Simulation summary

Compound	Space group	Case	measured	Theory	Remark	Result
tetragonal Al2CuNi	P4/mmm, #123	-1% biaxial strain in the (001) plane	-	PBE	-	lowest optical phonon frequency at Γ (imaginary shown as negative) 145.4 cm-1
hexagonal lanthana	P6/mmm, #191	started as P-62m	La2O3 (Ia-3): volume 18.62 Å³/atom (diffraction)	PBE	-	volume per atom 23.1 Å³ per atom
ScLaLuAlO6	R3	-	-	r2SCAN	doubtful	orientationally averaged effective hole mass (harmonic average) 1.782 mₑ
tetragonal vanadyl molybdate	P4/n, #85	-1.2% biaxial strain in the (001) plane	-	r2SCAN	-	net magnetization 0.14 μB/atom
orthorhombic Ge4TiV	F222, #22	-	-	r2SCAN	-	heat of formation -0.25 eV atom⁻¹
tetragonal CoSb2Ti5	I4/mcm, #140	+1.5% biaxial strain in the (100) plane	-	PBE	-	near-Fermi-level density of states (DOS, window half-width ≈ 0.4 eV) 1.304 states/eV per atom; E_strained − E_unstrained 5.165 meV per atom; average in-plane normal stress (+ tensile, − compressive) 2.973 GPa
trigonal ordered Ge0.25Si0.75C	P3m1, #156	-	-	GLLB-SC	-	orientationally averaged effective hole mass (harmonic average) 0.667 mₑ
rhombohedral Cd3Ga2O6	R3m, #160	-	-	PBE	-	calculated band gap 0.00 eV
monoclinic GeNi3PtSi3	Pm, #6	+2.4% biaxial strain in the (010) plane	-	PET-OMat-S (machine-learned potential)	-	E_strained − E_unstrained 4.965 meV per atom; average in-plane normal stress (+ tensile, − compressive) 2.593 GPa
monoclinic ordered ScGa0.5Al0.5O3	Cm, #8	-	-	PBE	doubtful: it includes the strain energy of another functional's geometry	heat of formation -2.89 eV atom⁻¹
Heusler Co2FeIn	Fm-3m, #225	-	-	PBE	doubtful	near-Fermi-level density of states (DOS, window half-width ≈ 0.2 eV) 0.392 states/eV per atom; spin polarization ratio near the Fermi energy 7.68 %
hexagonal NbS4W	P-6m2, #187	+1% biaxial strain in the (0001) plane, other dimensions held	-	GFN1-xTB (tight binding)	without LO-TO splitting	ω_max(Γ) 428 cm-1